Calculated properties

* V2WMo (space group Fm-3m): DFT (PBE) volume 14.6 Å3/atom
* hafnium vanadium oxide (HfVO4) (space group P4/mmm, #123), at 6 gigapascals: DFT (PBEsol) calculated band-gap energy 0.00 eV
* hexagonal gallium phosphide, +1.2% strain applied along the [11-20] axis: vdW-DF-C09 volume 20.8 Å3/atom [experiment: unstrained GaP (F-43m): volume 20.24 Å³/atom (diffraction)]
* rock-salt magnesium telluride, P3221 before optimization: PET-OMat-S (machine-learned potential) energy difference ΔE with respect to the zincblende phase 63.47 meV/atom
* rubidium silver selenide (RbAgSe) (space group I4/mmm, #139): PW91 (remark: doubtful: it includes the strain energy of another functional's geometry) formation enthalpy -0.70 eV per atom
* ordered W0.5Mo0.5O2 (space group Cm, #8), at 4 gigapascals: PBE+D3(BJ) (remark: doubtful) me* 0.65 m_0
* LiPt intermetallic (space group P-6m2, #187): DFT (PBEsol) in-plane ρλ product 7.227 10⁻¹⁶ Ω m², (ρλ)_c 30.50 10⁻¹⁶ Ω m²
* technetium dioxide (TcO2) (space group P42/mnm, #136): r2SCAN meta-GGA electronic DOS in a window of about ±0.2 eV centered on the Fermi energy 0.620 states/eV per atom